DFT results

In the lab, C (P63/mmc) shows a volume of 8.82 Å³/atom (diffraction). With LDA, we obtain for graphite (C) (space group P6₃/mmc) a volume of 8.5 Å³ per atom.
With PET-OMAD-S (machine-learned potential), we obtain for ordered In₀.₂₅Ga₀.₂₅Sc₀.₅N (space group R3m) an energy of formation of -0.98 eV per atom.
With PBEsol, we obtain for L12 TiCo₃ (at p = 16 GPa) (remark: doubtful) a net moment of 0.08 μB per atom.
Calculations on PbSnP₂ (space group R3m) ((0001) biaxial strain, ε = +4.5%) with LDA yield a volume of 31.4 Å³ per atom.
Calculations on ordered In₀.₂₅Al₀.₇₅P (space group R3m) ((101̄0) biaxial strain, ε = +0.75%) with GFN1-xTB (tight binding) yield a volume of 22.9 Å³ per atom.
Calculations on Pb4Mg4S7Se (space group Cm) with PET-OMat-S (machine-learned potential) yield a volume of 28.2 Å³ per atom.
Calculations on PbSiAs₂ (space group P3m1) with PET-MAD-S 1.6 (machine-learned potential) (remark: doubtful: it includes the strain energy of another functional's geometry) yield an energy of formation of 0.03 eV per atom.
Calculations on Mg2SnSe3 (space group Immm) with HSE06 yield a calculated band gap of 1.03 eV.
With PBE+U, we obtain for Rb₂LiVO₄ (space group Cmc2₁) a largest spin moment on one atom of 0.000 μB.
With vdW-DF-C09, we obtain for NaScTi₂O₆ (space group P4/mmm) a volume of 11.0 Å³ per atom.
Calculations on ordered Sc₀.₂₅In₀.₂₅Al₀.₅N (space group Pm) (+1.5% (100) biaxial strain, out-of-plane dimension fixed) with SevenNet-l3i5+D3(BJ) (machine-learned potential) yield an energy relative to the unstrained cell of 6.989 meV/atom and a mean in-plane stress, positive in tension of 5.813 GPa.
Experimentally, unstrained Li2ZrF6 (P-31m) has a volume of 11.09 Å³/atom (diffraction). With SCAN, we obtain for trigonal Li₂ZrF₆ ((0001) biaxial strain, ε = -0.5%) a volume of 10.8 Å³ per atom.
With MACE-MPA-0 (machine-learned potential), we obtain for ordered Sn₀.₁Ge₀.₉ (space group R3m) a shear modulus (Hill average) of 35.20 GPa, a Young's modulus (Hill average) of 90.17 GPa, an elastic constant C11 of 120.2 GPa, an elastic constant C12 of 44.60 GPa, an elastic constant C13 of 39.20 GPa and an elastic constant C33 of 131.0 GPa.
Calculations on SrAs₂O₆ (space group P3̄1m) with LDA yield a calculated band gap of 3.68 eV.
Calculations on ordered Ge₀.₅Sn₀.₂₅Si₀.₂₅N (space group I4̄) with r2SCAN (remark: doubtful) yield a density of states within about 0.2 eV of the Fermi level of 0.135 states/eV per atom.
In experiments on GeFe2O4 (Fd-3m), the ordered moment is 3 μB (for Fe, give or take 0.1, in a non-coplanar order with six propagation vectors, by neutron diffraction, on a single crystal). Calculations on spinel GeFe₂O₄ with HSE06 yield a largest spin moment on one atom of 3.494 μB.
With PBE, we obtain for sanmartinite (ZnWO₄) ((100) biaxial strain, ε = -1%) a calculated band gap of 2.86 eV.
Calculations on an atomically thin sheet of BiSbS₃ (in-plane strain: +1.6%, biaxial) with LDA yield a lowest optical phonon at the zone centre (negative if imaginary) of 51.10 cm⁻¹.
With SevenNet-l3i5 (machine-learned potential), we obtain for LiNi₂Tl (space group P6₃/mmc) an elastic constant C44 of 26.21 GPa, a Poisson's ratio (Hill average) of 0.339, a longitudinal speed of sound in a polycrystal of 3.556 km/s, a transverse speed of sound in a polycrystal of 1.755 km/s and an elastic Debye temperature of 237.5 K.
With PBEsol, we obtain for CsSr₂AsCl₂ (space group P6̄m2) a shear modulus (Hill average) of 13.10 GPa, a Young's modulus (Hill average) of 33.67 GPa, an elastic constant C11 of 45.25 GPa, an elastic constant C12 of 21.67 GPa and an elastic constant C13 of 12.29 GPa.
With r2SCAN, we obtain for YScSi₂O₇ (space group C2) (+3.6% (001) biaxial strain, out-of-plane dimension fixed) a mean distance to the nearest neighbour of 1.752 Å, a shortest distance from Sc to its first shell of neighbours of 2.178 Å and a longest distance from Sc to its first shell of neighbours of 2.195 Å.
Calculations on ordered Ba₀.₅Sr₀.₅Hf₀.₅Zr₀.₅O₃ (space group Pmmm) with PBEsol yield a mean electron mass of 0.48 electron masses.
Calculations on ScGe2SbTe5 (space group P3m1) with rev-vdW-DF2 yield a lattice constant a of 4.215 Å, a lattice constant c of 17.05 Å, a density of 6.013 g/cm³, a mean distance to the nearest neighbour of 2.932 Å, a shortest distance from Sb to its first shell of neighbours of 2.976 Å and a longest distance from Sb to its first shell of neighbours of 3.260 Å.
Calculations on Sn₂GeSe₆ (space group P3̄1m) ((0001) biaxial strain, ε = +2.4%) with rev-vdW-DF2 (remark: without LO-TO splitting) yield a top optical phonon of 231 cm⁻¹.